Computed values

PBEsol0 predicts that MgZnSeTe [R3m] has a V/N of 27.0 Å^3/atom.

PBEsol gives MoAu₅ [P2/m] (+1.6% equibiaxial strain in (001)) a V/N of 17.0 Å^3/atom.

HSE06 predicts that LiAcFeH₆ [P3m1] has a V/N of 9.9 Å^3/atom.

HSE06 gives Ba₂TlNbO₆ [Fm3̄m] a V/N of 14.8 Å^3/atom.

PET-OMat-S (machine-learned potential) predicts that Ca2PdRh3Ge2P2 [C2] has a V/N of 17.3 Å^3/atom.

PBEsol gives BiSb₃Te₆ [C2] a V/N of 31.0 Å^3/atom.

PET-OMat-S (machine-learned potential) predicts that Ca₂SbPO₆ [Cmcm] has a V/N of 15.7 Å^3/atom.

r²SCAN+rVV10 predicts that MnPt₂Se₆ [C2/m] (magnetic moments reversed on every other (010) plane) has a V/N of 22.4 Å^3/atom.

PBEsol gives Sc₂TiO [P6₃/mmc] a V/N of 15.5 Å^3/atom.

optPBE-vdW gives La₃InN₂ [P6₃/mmc] a V/N of 23.7 Å^3/atom.

HSE06+D3 predicts that C₁₄H₂₄Ge₂ [C2/m] (under 4 GPa pressure) has a V/N of 8.2 Å^3/atom.

PBEsol predicts that Nb₂Co₃Zn₂ [R3̄m] (magnetic moments reversed on every other (101̄0) plane) has a V/N of 13.7 Å^3/atom.

PBEsol gives CsRbAu₆Se₄ [Cm] a V/N of 24.6 Å^3/atom.

r2SCAN predicts that Ba₆ZrO₈ [Fm3̄m] has a V/N of 20.8 Å^3/atom.

MS2 predicts that HgSnS [P3m1] has a V/N of 25.0 Å^3/atom.

SevenNet-0+D3(BJ) (machine-learned potential) gives AlGaPbBr₆ [R3] (uniaxial strain ε = +1% along [112̄0]) a V/N of 32.9 Å^3/atom.

PBEsol predicts that Ti₃Mo₂C₂N₃ [R3m] (under 16 GPa pressure) has a V/N of 9.3 Å^3/atom.

r2SCAN predicts that SiCoGe [Pnma] has a V/N of 14.0 Å^3/atom.

r2SCAN gives Be3HgTe4 [P-43m] a V/N of 25.6 Å^3/atom.

PET-OMAD-S (machine-learned potential) predicts that InGaAl4Sb4As2 [Cm] has a V/N of 27.7 Å^3/atom.

Measurements on CO2 (Pa-3) at ambient pressure find a volume of 14.82 Å³/atom (150 K, diffraction). r²SCAN+D3(BJ)-ATM gives CO2 [Pbcn] (at 2 GPa) a V/N of 12.4 Å^3/atom.

PBEsol predicts that Ba₂NiCu₃Si₂ [P3m1] has a V/N of 20.2 Å^3/atom.

SevenNet-l3i5 (machine-learned potential) predicts that TaSiSe₂ [P6₃/mmc] has a V/N of 21.4 Å^3/atom.

HSE06 predicts that Pb₂HgZnS₄ [R3m] has a V/N of 28.5 Å^3/atom.